{"compound": "triclinic Hf3TiO8(-112) surface", "space_group": "P-1", "system": "top layer 2 O, then 3 O, from the bulk band edges", "method": "DFT-HSE06", "E_vac − E_VBM [eV]": 7.93}
{"compound": "orthorhombic MnAlF5(001) surface", "space_group": "Cmcm", "system": "top layer a half-occupied layer of Mn, then 2 F, from the bulk band edges", "method": "DFT-HSE06", "E_vac − E_VBM [eV]": 8.41}
{"compound": "monoclinic Mg5CoO6(111) surface", "space_group": "C2/m", "system": "top layer Mg2O2, then MgCoO2, from the bulk band edges", "method": "r²SCAN+U", "E_vac − E_VBM [eV]": 4.74}
{"compound": "cubic double perovskite Ba2ZnWO6(111) surface", "system": "top layer a half-occupied layer of Zn, then BaO3, from the bulk band edges", "method": "DFT-HSE06", "E_vac − E_VBM [eV]": 5.49}
{"compound": "monoclinic C12H10MgO5S(11-1) surface", "space_group": "C2/c", "system": "top layer H (out of CH3), then H, a half-occupied layer of H, C, O, CO, CH2 (out of CH3) and MgH3, from the bulk band edges", "method": "DFT-HSE06", "E_vac − E_VBM [eV]": 5.60}
{"compound": "triclinic Ba3Nb2O2(PO4)4(010) surface", "space_group": "P-1", "system": "top layer a half-occupied layer of BaO2, then O, from the bulk band edges", "method": "DFT-r2SCAN", "E_vac − E_VBM [eV]": 6.62}
{"compound": "MgCdSi2As4", "space_group": "I-4", "system": "(110) surface, ending in As over CdSi, from the bulk band edges", "method": "DFT-r2SCAN", "E_vac − E_VBM [eV]": 5.40}
{"compound": "monoclinic Ca3Ge2As4(10-1) surface", "space_group": "P2_1/c", "system": "top layer Ge, then Ge and CaAs2, from the bulk band edges", "method": "DFT-r2SCAN", "E_vac − E_VBM [eV]": 4.23}
{"compound": "hexagonal Ho(OH)3(11-20) surface", "system": "top layer 2 H, then O and O, from the bulk band edges", "method": "DFT-HSE06", "remark": "4f levels left out", "E_vac − E_VBM [eV]": 6.54}
{"compound": "fergusonite TbNbO4(010) surface", "system": "top layer 2 O, then Tb, from the bulk band edges", "method": "DFT-r2SCAN", "remark": "4f levels left out", "E_vac − E_VBM [eV]": 7.65}
{"compound": "cubic Mg3NiO4(310) surface", "space_group": "Pm-3m", "system": "top layer a half-occupied layer of Mg2O2, then MgO (out of MgNiO2) and Mg2O2, from the bulk band edges", "method": "DFT-HSE06", "E_vac − E_VBM [eV]": 5.74}
{"compound": "LiDyP4O12", "space_group": "C2/c", "system": "(110) surface, ending in half a plane of P2O4 over O, from the bulk band edges", "method": "DFT-HSE06", "remark": "4f levels left out", "E_vac − E_VBM [eV]": 9.50}
{"compound": "tetragonal Sr2GaTaO6(110) surface", "space_group": "I4/m", "system": "top layer Sr2O2, then O, from the bulk band edges", "method": "DFT-HSE06", "E_vac − E_VBM [eV]": 5.07}
{"compound": "Ag3AuS2", "space_group": "R32", "system": "(02-21) surface, ending in S over Ag, from the bulk band edges", "method": "DFT-r2SCAN", "E_vac − E_VBM [eV]": 5.76}
{"compound": "calcite-type ScBO3", "space_group": "R-3c", "system": "(01-12) surface, ending in half a plane of O over half a plane of BO, half a plane of O and Sc, from the bulk band edges", "method": "DFT-r2SCAN", "E_vac − E_VBM [eV]": 8.34}
{"compound": "NaDySe2", "space_group": "R-3m", "system": "(10-14) surface, ending in NaDySe2 over NaDySe2, from the bulk band edges", "method": "r²SCAN+rVV10", "remark": "4f levels left out", "E_vac − E_VBM [eV]": 5.27}
{"compound": "Mg6SeS5", "space_group": "C2/m", "system": "(111) surface, ending in Mg2S2 over Mg2SeS, from the bulk band edges", "method": "DFT-r2SCAN", "E_vac − E_VBM [eV]": 5.60}
{"compound": "BaP2", "space_group": "P21/c", "system": "(10-1) surface, ending in Ba over P, from the bulk band edges", "method": "DFT-HSE06", "E_vac − E_VBM [eV]": 3.99}
{"compound": "monoclinic Sn2S3(001) surface", "space_group": "P2_1/m", "system": "top layer Sn, then S, from the bulk band edges", "method": "DFT-HSE06", "E_vac − E_VBM [eV]": 5.14, "observed": "Sn2S3 (Pnma): ionisation energy = 4.66 eV (single crystal, XPS valence band edge and secondary electron cutoff)"}
{"compound": "orthorhombic cordierite Mg2Al4Si5O18(110) surface", "system": "top layer a half-occupied layer of Al2Si2, then 4 O, from the bulk band edges", "method": "DFT-r2SCAN", "E_vac − E_VBM [eV]": 7.48}
{"compound": "double perovskite Ba2CoMoO6(100) surface", "system": "top layer a half-occupied layer of Ba, then O, from the bulk band edges", "method": "r²SCAN+U", "E_vac − E_VBM [eV]": 3.41}
{"compound": "CaLa2B10O19", "space_group": "C2", "system": "(100) surface, ending in B over O, from the bulk band edges", "method": "DFT-HSE06", "E_vac − E_VBM [eV]": 7.92}
{"compound": "Pb2ZrTiO6", "space_group": "P4mm", "system": "(110) surface, ending in ZrTiO4 over Pb2O2, from the bulk band edges", "method": "DFT-r2SCAN", "E_vac − E_VBM [eV]": 5.29}
{"compound": "rhombohedral K2SrNb6Cl18(01-12) surface", "space_group": "R-3", "system": "top layer K, then 2 Cl, from the bulk band edges", "method": "DFT-HSE06", "E_vac − E_VBM [eV]": 4.96}
{"compound": "Cu2GaAlSe2S2", "space_group": "C2", "system": "(11-1) surface, ending in Cu over Se, from the bulk band edges", "method": "DFT-HSE06", "E_vac − E_VBM [eV]": 5.70}
{"compound": "orthorhombic SrGa2S4(011) surface", "space_group": "Fddd", "system": "top layer S, then 3 S, from the bulk band edges", "method": "DFT-HSE06", "E_vac − E_VBM [eV]": 7.20}
{"compound": "orthorhombic AgScSnS4(001) surface", "space_group": "Imma", "system": "top layer Sn2S4, then Ag, from the bulk band edges", "method": "DFT-HSE06", "E_vac − E_VBM [eV]": 6.34}
{"compound": "SrFe3O(PO4)3", "space_group": "P21/m", "system": "(10-1) surface, ending in SrO over P, from the bulk band edges", "method": "r²SCAN+U", "E_vac − E_VBM [eV]": 6.22}
{"compound": "monoclinic Sr5Ge2N6(110) surface", "space_group": "C2/c", "system": "top layer N, then Sr, GeN, Sr, N and Sr, from the bulk band edges", "method": "DFT-r2SCAN", "E_vac − E_VBM [eV]": 2.72}
{"compound": "orthorhombic Mg2CdZn2Se5(010) surface", "space_group": "Imm2", "system": "top layer CdSe, then ZnSe, from the bulk band edges", "method": "r²SCAN+rVV10", "E_vac − E_VBM [eV]": 6.04}
{"compound": "rhombohedral BaSnF6(11-20) surface", "space_group": "R-3", "system": "top layer F, then F, F and BaSn, from the bulk band edges", "method": "DFT-r2SCAN", "E_vac − E_VBM [eV]": 9.98}
{"compound": "orthorhombic BiCuSe2(102) surface", "space_group": "Pnma", "system": "top layer Se, then 2 Cu, from the bulk band edges", "method": "r²SCAN+rVV10", "E_vac − E_VBM [eV]": 4.86}